Measurements on SiC (F-43m) find a formation enthalpy of -73.1 kJ/mol (give or take 0.033, at 298 K). When zincblende silicon carbide is calculated with rev-vdW-DF2, the energy of formation is -0.29 eV/atom.

We ran PBEsol on Si2GeO6 (C222) (-2.4% biaxial strain in the (001) plane) and found that its mean in-plane stress, positive in tension is -2.759 GPa.

When Mg2CuGe (F-43m) is calculated with PBE, the density of states within about 0.2 eV of the Fermi level is 0.438 states/eV per atom and the mean Fermi velocity is 9.135 10⁵ m/s.

When A15 Ti3Hg (Pm-3n) is calculated with rSCAN, the density of states within about 0.2 eV of the Fermi level is 0.768 states/eV per atom.

When Ti2NiZn (P4/mmm) is calculated with MACE-MPA-0 (machine-learned potential), the elastic constant C44 is 44.92 GPa, the Poisson's ratio (Hill average) is 0.378, the longitudinal speed of sound in a polycrystal is 5.193 km/s, the transverse speed of sound in a polycrystal is 2.299 km/s and the elastic Debye temperature is 316.4 K.

When CsRb (P4/mmm) (+3% biaxial strain in the (100) plane) is calculated with LDA, the density of states within about 0.2 eV of the Fermi level is 1.010 states/eV per atom, the mean Fermi velocity is 4.621 10⁵ m/s, the energy relative to the unstrained cell is 3.047 meV/atom and the mean in-plane stress, positive in tension is 0.168 GPa.

In experiments on unstrained MgSiO3 (enstatite, Pbca), the band gap is 8.8 eV (300 K, normal-incidence specular reflectance). We ran HSE06@PBE on HT-clinoenstatite magnesium metasilicate (+0.5% biaxial strain in the (010) plane) and found that its calculated band gap is 6.37 eV.

We ran LDA on β-tin nitride (P63/m) (-2% biaxial strain in the (11-20) plane) and found that its volume is 15.6 Å³/atom.

We ran PBE on Zr2NCl (P-6m2) (on the lattice of Ti2NCl) and found that its calculated band gap is 0.00 eV.

Experimentally, unstrained MnPS3 (layered MPS3 structure, C2/m) has a band gap of 2.94 eV (5 K, optical). When MnPS3 (manganese phosphorus trisulfide) (C2/m) (+0.8% biaxial strain in the (001) plane) is calculated with optB88-vdW, the calculated band gap is 1.04 eV.

When Cd4ZnHgTe6 (Pm) (+2.25% uniaxial strain along [010]) is calculated with PET-OMat-S (machine-learned potential), the volume is 35.5 Å³/atom.

When TaNbP2 (P1) (Cm order) is calculated with PBE (remark: doubtful: it includes the strain energy of another functional's geometry), the energy relative to the Pc order is -0.105 meV/atom.